DFT-PBEsol gives indium gallium telluride (InGaTe$_2$) (space group I222) an average volume per atom of 28.4 Å3/atom. DFT-PBEsol gives indium gallium nitride (In$_2$Ga$_3$N$_5$) (space group R3m) an average volume per atom of 13.0 Å3/atom. DFT-PBEsol gives magnesium cadmium chromium selenide (MgCdCr$_4$Se$_8$) (space group F$\bar{4}$3m) (ferromagnetic (001) sheets with alternating magnetization) a crystal density of 5.398 g/cc and an average nearest-neighbor distance ⟨d$_{NN}$⟩ of 2.522 Å. DFT (LDA) predicts that MoSeTe (space group P$\bar{3}$m1) (+3% isotropic strain within the (0001) plane) has an energy difference ΔE with respect to the unstrained lattice of 23.45 meV/atom and a mean in-plane normal stress in the tension-positive convention of 5.487 GPa. PET-OMat-S (machine-learned potential) predicts that zircon gadolinium vanadate (+2% isotropic strain within the (110) plane) has an average volume per atom of 14.4 Å3/atom. Experiment gives unstrained GdVO4 (I41/amd) a volume of 13.63 Å³/atom (diffraction). DFT-PBEsol predicts that hcp zinc (space group P6$_3$/mmc) (+1.5% isotropic strain within the (11$\bar{2}$0) plane) has a lowest optical phonon frequency at Γ (imaginary shown as negative) of 69.98 cm⁻¹. LAK gives tungsten antimonide (WSb$_2$) (space group Fdd2) (with the lattice vectors of CrSb$_2$) a density of states within about 0.4 eV of the Fermi energy of 0.541 states/eV per atom. optB88-vdW predicts that MoN (molybdenum mononitride) (space group I4/mmm) has a ΔH$_f$ of -0.54 eV/atom. As measured, MoN (phase not stated) has a formation enthalpy of -17 kcal/mol. DFT-PBEsol gives zirconium tantalum niobium nitride (ZrTaNb$_2$N$_4$) (space group Pmm2) an average volume per atom of 10.7 Å3/atom. PW91 gives NaI (space group Fm-3m) an average volume per atom of 34.7 Å3/atom. Experiment gives it a volume of 33.90 Å³/atom (diffraction). DFT (r2SCAN) predicts that NbW2Ge3Si3 (space group I4mm) (+1% biaxial strain in the (100) plane) has a density of states within about 0.2 eV of the Fermi energy of 0.234 states/eV per atom and a mean in-plane normal stress in the tension-positive convention of 3.457 GPa. DFT-PBE predicts that the Au-Ag-Cu compound Au$_2$AgCu (space group Fm$\bar{3}$m) (with the lattice vectors of Pt$_2$AgCu) has a density of states within about 0.2 eV of the Fermi energy of 0.268 states/eV per atom and a mean Fermi speed of 12.91 10⁵ m/s. DFT-PBEsol predicts that siderite (iron carbonate) (space group R$\bar{3}$c) (+2% biaxial strain parallel to (11$\bar{2}$0), zero out-of-plane strain) has an average nearest-neighbor distance ⟨d$_{NN}$⟩ of 1.460 Å, a smallest first-neighbour distance of carbon of 1.294 Å and a maximum first-shell bond length around carbon of 1.295 Å. WC predicts that AlN (space group P63/mmc) has a calculated lowest direct bandgap of 5.397 eV. When AlN (F-43m) is measured, the smallest direct gap is 5.93 eV (film, spectroscopic ellipsometry). DFT (LDA) gives hafnium molybdenum sulfide (HfMoS$_5$) (space group I4mm) (P = 3 GPa) a density of states within about 0.2 eV of the Fermi energy of 0.527 states/eV per atom. DFT-PBE predicts that NbWCN (space group Pmm2) has a density of states within about 0.2 eV of the Fermi energy of 0.116 states/eV per atom. DFT (r2SCAN) predicts that beta-Mn2V2O7 (space group C2/m) (-1.5% uniaxial strain along [100]) has a net magnetization of 0.91 μ_B/atom. MACE-MPA-0 (machine-learned potential) gives SiGe (space group F$\bar{4}$3m) (with the lattice vectors of SiSn) a v$_L$ (polycrystal) of 4.350 km s⁻¹, an aggregate shear-wave velocity V$_S$ of 2.844 km s⁻¹ and a Debye temperature derived from elastic moduli of 308.2 K. LAK predicts that IrPtNi2Si4 (space group Pm) (+2.4% biaxial strain in the (100) plane) has a density of states within about 0.2 eV of the Fermi energy of 0.307 states/eV per atom. DFT-PBE predicts that Fe20B6Sn3 (space group Fm-3m) has a highest spin magnetic moment among all atomic sites of 2.230 μB. SevenNet-0 (machine-learned potential) predicts that TiBiFe2O6 (space group R3) (-1.5% uniaxial strain along [0001]) (remark: not the ground state) has an energy difference ΔE with respect to the unstrained lattice of 0.852 meV/atom and a uniaxial stress σ (positive in tension) of -1.508 GPa. PET-MAD-S 1.6 (machine-learned potential) gives Sr$_2$Cu$_2$SiGe (space group Pmm2) (+2% isotropic strain within the (001) plane) an average volume per atom of 23.6 Å3/atom. DFT-PBE gives rutile germanium dioxide (P = 10 GPa) an average volume per atom of 9.3 Å3/atom. In the lab, GeO2 (P42/mnm) at ambient pressure shows a volume of 9.22 Å³/atom (diffraction). WC predicts that Au$_2$O$_3$I (space group R$\bar{3}$m) has a calculated bandgap energy of 0.00 eV. r2SCAN+rVV10 gives W$_2$Se$_3$S (space group Cm) (-3% isotropic strain within the (100) plane) a calculated lowest direct bandgap of 1.395 eV. CHGNet 0.3.0 (machine-learned potential) gives a 2D form of molybdenum rhenium sulfide (MoReS$_4$) (in-plane ε$_{xx}$ = ε$_{yy}$ = -1.6%) an energy difference ΔE with respect to the unstrained lattice of 5.817 meV/atom and a mean in-plane stress (σ$_{xx}$ + σ$_{yy}$)/2 (negative in compression) of -2.155 N/m. DFT (LDA) gives GaSb (gallium antimonide) (space group Pm$\bar{3}$m) an average volume per atom of 21.6 Å3/atom. DFT (r2SCAN) predicts that gold thallium selenide (AuTlSe$_2$) (space group I$\bar{4}$m2) (+1% isotropic strain within the (001) plane) has a lattice parameter along the a axis of 3.814 Å, a cell length c of 14.32 Å, a crystal density of 8.913 g/cc, an average nearest-neighbor distance ⟨d$_{NN}$⟩ of 2.719 Å, a smallest first-neighbour distance of selenium of 2.519 Å and a maximum first-shell bond length around selenium of 2.519 Å. revPBE gives niobium tungsten molybdenum silicide (NbW$_2$MoSi$_8$) (space group P2/m) (+2.25% isotropic strain within the (010) plane) a density of states within about 0.4 eV of the Fermi energy of 0.209 states/eV per atom. DFT-PBE predicts that Y$_2$O$_3$ (yttrium oxide) (space group P6/mmm) has a crystal density of 4.004 g/cc, an average nearest-neighbor distance ⟨d$_{NN}$⟩ of 2.298 Å, a lattice parameter along the a axis of 5.952 Å, a cell length c of 3.053 Å and an average Y-site bond length (6 nearest neighbors) of 2.298 Å. In experiments on Y2O3 (cubic, Ia-3), the density is 5.03 g/cm³ (theoretical density). DFT-PBEsol predicts that Ge2SbNbO6 (space group Amm2) has an average volume per atom of 15.0 Å3/atom. DFT-PBEsol gives rammelsbergite (NiAs2) (space group Pnnm) (+0.8% biaxial strain in the (001) plane) an average volume per atom of 16.1 Å3/atom. As measured, unstrained NiAs2 (Pnnm) has a volume of 16.29 Å³/atom (diffraction).